First-principles data

Within DFT (LDA), BiGa3Sb2Se6Te3 (P31m, No. 157) is found to have a density of states within about 0.4 eV of the Fermi level of 0.165 states/eV per atom.

P substituting for Se (site 3 of 7) in Ga5Al3Se7S (P3m1) (3.57% P) was studied in HSE06+D3(BJ), where its calculated widest gap near the Fermi level equals 0.613 eV, its calculated gap between filled and empty levels equals 0.590 eV, its net spin moment of the cell equals 1 μB and its largest spin moment on one atom equals 0.254 μB.

Within DFT (r2SCAN), B substituting for C in V4AgGaC2 (P-6m2) (1 in 8) is found to have a lattice constant a of 2.918 Å, a lattice constant c of 13.22 Å, a mean distance from the doped site to its 6 nearest neighbours of 2.044 Å and a change in volume per atom of 0.468 %.

Zr replacing Hf in HfInMn4 (F-43m, No. 216) (substitution level 1/4) was studied in DFT (PBEsol), where its density of states within about 0.4 eV of the Fermi level equals 1.278 states/eV per atom, its spin polarisation near the Fermi level equals 21.44 %, its net spin moment of the cell equals 6.808 μB and its largest spin moment on one atom equals 0.704 μB.

Ga replacing Co in inverse Heusler CoFe2Ge (substitution level 1/8) was studied in vdW-DF2, where its density of states within about 0.4 eV of the Fermi level equals 0.738 states/eV per atom, its spin polarisation near the Fermi level equals -12.57 %, its net spin moment of the cell equals 40.64 μB and its largest spin moment on one atom equals 2.654 μB.

A (10-10) slab of Al2B6Mg (~14 Å thick ({11-20} of the parent hexagonal lattice), outermost Al replaced by Sn) was studied in DFT (r2SCAN), where its density of states within about 0.2 eV of the Fermi level equals 0.158 states/eV per atom.

The (010) surface plane of ordered In0.25Ga0.75As0.25Sb0.75 (Cm, No. 8) (11.0 Å thick film) was studied in hybrid DFT (HSE06), where its density of states within about 0.2 eV of the Fermi level equals 0.356 states/eV per atom.

Within PET-OMat-S (machine-learned potential), a neutral Ta-on-Co antisite (site 3 of 3) in TaMoCo4 (C2/m) (36-atom cell, from the pure elements) is found to have a formation energy of 0.12 eV.

Ge6ScSi6Y3 (Cm, No. 8) was studied in DFT (r2SCAN), where its density of states within about 0.4 eV of the Fermi level equals 0.328 states/eV per atom, its shear modulus (Hill average) equals 62.41 GPa, its Young's modulus (Hill average) equals 150.9 GPa, its energy of mixing from Y2Si3Ge3 and Sc2Si3Ge3 in the C2/m structure equals 5.802 meV/atom, its Poisson's ratio (Hill average) equals 0.209 and its longitudinal speed of sound in a polycrystal equals 5.870 km/s.

The (101) surface plane of As5Cu6Sr2 (I4/mmm, No. 139) (12.4 Å thick film) was studied in r2SCAN+rVV10+SOC (remark: doubtful: it includes the strain energy of another functional's geometry), where its surface energy equals 0.96 J/m2.

The (10-11) surface plane of ilmenite-type GeO3Zn (12.4 Å thick film) was studied in hybrid DFT (HSE06), where its surface energy equals 1.38 J/m2.

I replacing Te (site 3 of 4) in Mo2NbSe2Te4 (P3m1, No. 156) (substitution level 1/16) was studied in DFT (r2SCAN) (remark: doubtful: it includes the strain energy of another functional's geometry), where its substitution energy equals 0.58 eV.

Within TM, a neutral Pt vacancy (11-fold site) in ScPt5Si (P4/mmm) (28-atom cell, from the pure elements) (remark: doubtful: it includes the strain energy of another functional's geometry) is found to have a formation energy of 2.42 eV.

The (0001) surface plane of Te-I (11.9 Å thick film) was studied in WC, where its calculated smallest direct gap equals 0.531 eV. When bulk Te (P3121) is measured, the band gap is 0.33 eV (0 K).

A (110) slab of Al5Cu4Rh (slab thickness ca. 9 Å, Miller indices {310} referred to the underlying cubic lattice) was studied in AM05, where its density of states within about 0.2 eV of the Fermi level equals 0.339 states/eV per atom.

The (110) surface plane of Co2Fe2Pd (I4/mmm, No. 139) (7.9 Å thick film) was studied in PET-OMat-S (machine-learned potential), where its surface energy equals 2.02 J/m2.

Ga2InSe2Te (Cm, No. 8) was studied in r2SCAN+D3(BJ), where its mean electron effective mass equals 0.13 m_e.

Within HISS, the (101) surface of YCu4Zn2 (I4/mmm) (7.8 Å film) (remark: doubtful: it includes the strain energy of another functional's geometry) is found to have a surface energy of 1.48 J/m2.

BaGa2Si2 (Cmcm, No. 63) was studied in DFT (r2SCAN), where its lattice constant a equals 4.282 Å, its lattice constant b equals 10.74 Å, its lattice constant c equals 9.972 Å, its density equals 4.821 g/cm³, its mean distance to the nearest neighbour equals 2.630 Å and its shortest distance between two atoms equals 2.413 Å.

Within DFT (PBEsol), Ti2NiAs (P21/m) is found to have a density of states within about 0.2 eV of the Fermi level of 0.835 states/eV per atom, a shear modulus (Hill average) of 77.41 GPa, a Young's modulus (Hill average) of 200.2 GPa, a Poisson's ratio (Hill average) of 0.293, a longitudinal speed of sound in a polycrystal of 6.345 km/s and a transverse speed of sound in a polycrystal of 3.435 km/s.

Within SCAN+rVV10, AlCrFeHf (F-43m, No. 216) (remark: doubtful) is found to have a largest spin moment on one atom of 3.481 μB.

Within SevenNet-0 (machine-learned potential), W is found to have a volume of 16.2 Å³/atom. Experimentally, it has a volume of 15.85 Å³/atom (diffraction).

The (110) surface plane of FeSc4Zn3 (P4/mmm, No. 123) (4.5 Å thick film) was studied in hybrid DFT (HSE06) (remark: doubtful: it includes the strain energy of another functional's geometry), where its surface energy equals 1.52 J/m2.

Within PBEsol+D3(BJ)-ATM, Pt2Si2U (Fmmm, No. 69) is found to have a largest spin moment on one atom of 1.932 μB. As measured, Pt2Si2U (P4/nmm) has an ordered moment of 1.67 μB (for U).